Computed values

monoclinic Cl2H8MnN4 (C2/m) was studied in HSE06, where its length of lattice vector a equals 9.103 Å, its unit cell dimension b equals 8.293 Å and its lattice parameter c equals 4.307 Å. Gold at the magnesium position in hexagonal Cu3Mg2P (P6_3/mmc) (site fraction 1/12) was studied in r2SCAN, where its length of lattice vector a equals 4.983 Å, its lattice parameter c equals 7.713 Å, its average distance from the dopant site to its 16 nearest neighbors equals 2.904 Å and its relative variation of the volume per atom equals -0.032 %. Lithium at the calcium position in cubic Ca2H6Ru (Fm-3m) (site fraction 1/8) was studied in r2SCAN, where its length of lattice vector a equals 7.172 Å, its average distance from the dopant site to its 12 nearest neighbors equals 2.562 Å and its relative variation of the volume per atom equals -0.543 %. Ga substituting for In (6-fold site) in In3S4 (I41/amd) (1 in 12) was studied in r2SCAN, where its length of lattice vector a equals 7.774 Å, its lattice parameter c equals 10.94 Å, its average distance from the dopant site to its 6 nearest neighbors equals 2.566 Å and its relative variation of the volume per atom equals -1.893 %. Within r2SCAN, SnSi3CGe3 (Pmm2) is found to have a length of lattice vector a of 3.766 Å, a unit cell dimension b of 7.701 Å and a lattice parameter c of 5.348 Å. Within PBEsol, trigonal CuFe2Rh3 (P-3m1) is found to have a length of lattice vector a of 4.169 Å, a lattice parameter c of 10.20 Å, a mass per unit volume of 10.47 g/cm³, an average nearest-neighbor distance ⟨dNN⟩ of 2.516 Å and a shortest interatomic distance d_min of 2.485 Å. Within r2SCAN, iodine at the tellurium position in rhombohedral KTe2Y (R-3m) (site fraction 1/14) is found to have a length of lattice vector a of 4.486 Å, a lattice parameter c of 24.52 Å, an average distance from the dopant site to its 6 nearest neighbors of 3.430 Å and a relative variation of the volume per atom of -0.254 %. Cadmium at the titanium position in orthorhombic ordered TiW0.5Mo0.5Se4 (Imm2) (site fraction 1/4) was studied in r2SCAN+D3(BJ), where its length of lattice vector a equals 3.388 Å, its unit cell dimension b equals 26.02 Å, its lattice parameter c equals 5.870 Å, its average distance from the dopant site to its 6 nearest neighbors equals 2.703 Å and its relative variation of the volume per atom equals 1.535 %. orthorhombic Ca2In8Sn (Cmmm) was studied in r2SCAN, where its length of lattice vector a equals 6.603 Å, its unit cell dimension b equals 6.615 Å and its lattice parameter c equals 13.65 Å. Within r2SCAN, indium at the silicon position in tetragonal Co2HfSi2 (I4/mmm) (site fraction 1/10) is found to have a length of lattice vector a of 3.737 Å, a lattice parameter c of 9.677 Å, an average distance from the dopant site to its 5 nearest neighbors of 2.439 Å and a relative variation of the volume per atom of 3.413 %. NiAs-type AlP was studied in r2SCAN, where its length of lattice vector a equals 3.600 Å and its lattice parameter c equals 5.699 Å. Within r2SCAN, tetragonal Au2InZn2 (P4/mbm) is found to have a length of lattice vector a of 7.888 Å and a lattice parameter c of 2.884 Å. Within r2SCAN, phosphorus at the sulfur position (site 1 of 3) in hexagonal AlBeLa3S7 (P6_3) (site fraction 1/28) is found to have a length of lattice vector a of 10.20 Å, a lattice parameter c of 6.011 Å, an average distance from the dopant site to its nearest neighbor of 2.118 Å and a relative variation of the volume per atom of 0.367 %. As measured, SmRhO3 (Pnma) has a = 5.757, b = 7.708, c = 5.323 Å (294 K, diffraction, on the paper's own axes). SmRhO3 (Pnma) was studied in PBEsol, where its length of lattice vector a equals 5.715 Å, its unit cell dimension b equals 7.659 Å, its lattice parameter c equals 5.318 Å, its mass per unit volume equals 8.597 g/cm³, its average nearest-neighbor distance ⟨dNN⟩ equals 2.080 Å and its shortest interatomic distance d_min equals 2.019 Å. S substituting for O (site 1 of 9) in breyite (CaSiO3) (P-1) (1 in 36) was studied in PBEsol, where its length of lattice vector a equals 6.603 Å, its unit cell dimension b equals 6.780 Å, its lattice parameter c equals 9.399 Å, its average distance from the dopant site to its nearest neighbor equals 2.028 Å and its relative variation of the volume per atom equals 2.394 %. Within r2SCAN, Ge substituting for Ga (site 2 of 2) in InGaAl2Sb4 (Amm2) (1 in 4) is found to have a length of lattice vector a of 4.451 Å, a unit cell dimension b of 8.879 Å, a lattice parameter c of 24.97 Å, an average distance from the dopant site to its 4 nearest neighbors of 2.739 Å and a relative variation of the volume per atom of 0.720 %. Within r2SCAN, Sc substituting for Ti in tetragonal BaTiO3 (P4mm) (1 in 8) is found to have a length of lattice vector a of 4.000 Å, a lattice parameter c of 4.106 Å, an average distance from the dopant site to its 6 nearest neighbors of 2.113 Å and a relative variation of the volume per atom of 1.250 %. Within r2SCAN, monoclinic Ag3Pd4 (C2/m) is found to have a length of lattice vector a of 4.910 Å, a unit cell dimension b of 19.74 Å, a lattice parameter c of 2.794 Å, a mass per unit volume of 11.18 g/cm³, an average nearest-neighbor distance ⟨dNN⟩ of 2.792 Å and a mean Ag–neighbor distance (12 nearest neighbors) of 2.824 Å. Within r2SCAN, gallium at the silicon position in orthorhombic C3Si2Ti (Imm2) (site fraction 1/10) is found to have a length of lattice vector a of 3.151 Å, a unit cell dimension b of 9.619 Å, a lattice parameter c of 4.512 Å, an average distance from the dopant site to its 4 nearest neighbors of 2.037 Å and a relative variation of the volume per atom of 1.294 %. Within r2SCAN+D3(BJ), sulfur at the selenium position (6-fold site) in rhombohedral Sb2Se2Te (R3m) (site fraction 1/14) is found to have a length of lattice vector a of 4.107 Å, a lattice parameter c of 29.50 Å, an average distance from the dopant site to its 6 nearest neighbors of 2.946 Å and a relative variation of the volume per atom of -0.496 %. monoclinic ordered Cd0.6Hg0.4Se0.4Te0.6 (Cm) was studied in r2SCAN, where its length of lattice vector a equals 15.01 Å, its unit cell dimension b equals 4.546 Å and its lattice parameter c equals 11.07 Å. Within r2SCAN, trigonal BaF6V2 (P-31m) (remark: not the ground state) is found to have a length of lattice vector a of 5.523 Å and a lattice parameter c of 5.525 Å. Within r2SCAN, rhombohedral C7GeSi6Sn2 (R3m) is found to have a length of lattice vector a of 3.279 Å and a lattice parameter c of 66.00 Å. Indium at the gallium position (next to 6 Ga, 6 Pd and 1 Pt) in rhombohedral Ga4Pd3Pt (R3) (site fraction 1/16) was studied in r2SCAN, where its length of lattice vector a equals 6.969 Å, its lattice parameter c equals 8.545 Å, its average distance from the dopant site to its 13 nearest neighbors equals 2.880 Å and its relative variation of the volume per atom equals 1.368 %. Zinc at the gallium position in tetragonal CuGaSe4Sn (I-4) (site fraction 1/5) was studied in r2SCAN, where its length of lattice vector a equals 5.606 Å, its lattice parameter c equals 11.18 Å, its average distance from the dopant site to its 4 nearest neighbors equals 2.454 Å and its relative variation of the volume per atom equals -0.274 %. Lithium at the silver position (5-fold site) in tetragonal Ag3Al4InLa2 (P-4m2) (site fraction 1/12) was studied in r2SCAN, where its length of lattice vector a equals 4.453 Å, its lattice parameter c equals 11.02 Å, its average distance from the dopant site to its 5 nearest neighbors equals 2.600 Å and its relative variation of the volume per atom equals 0.006 %. Within r2SCAN, Mo substituting for Zr in Zr2S (P63/mmc) (1 in 16) is found to have a length of lattice vector a of 3.419 Å, a lattice parameter c of 11.88 Å, an average distance from the dopant site to its 3 nearest neighbors of 2.503 Å and a relative variation of the volume per atom of -1.932 %. Mg2Cd4S5Se (Cm) was studied in r2SCAN, where its length of lattice vector a equals 15.25 Å, its unit cell dimension b equals 4.152 Å and its lattice parameter c equals 9.822 Å. Within PBEsol, hexagonal Co3RuTa2 (P6_3/mmc) is found to have a length of lattice vector a of 4.748 Å and a lattice parameter c of 7.943 Å. Magnesium at the silicon position in Heusler Co2MnSi (Fm-3m) (site fraction 1/8) was studied in r2SCAN, where its length of lattice vector a equals 5.603 Å, its average distance from the dopant site to its 8 nearest neighbors equals 2.501 Å and its relative variation of the volume per atom equals 0.959 %. Within r2SCAN, triclinic ordered La3SnTe1.5S0.5 (P-1) is found to have a length of lattice vector a of 4.561 Å, a unit cell dimension b of 9.146 Å and a lattice parameter c of 10.23 Å. Selenium at the sulfur position in trigonal RbSTl (P3m1) (site fraction 1/9) was studied in HSE06, where its length of lattice vector a equals 4.391 Å, its lattice parameter c equals 6.393 Å, its average distance from the dopant site to its 6 nearest neighbors equals 3.211 Å and its relative variation of the volume per atom equals 0.487 %.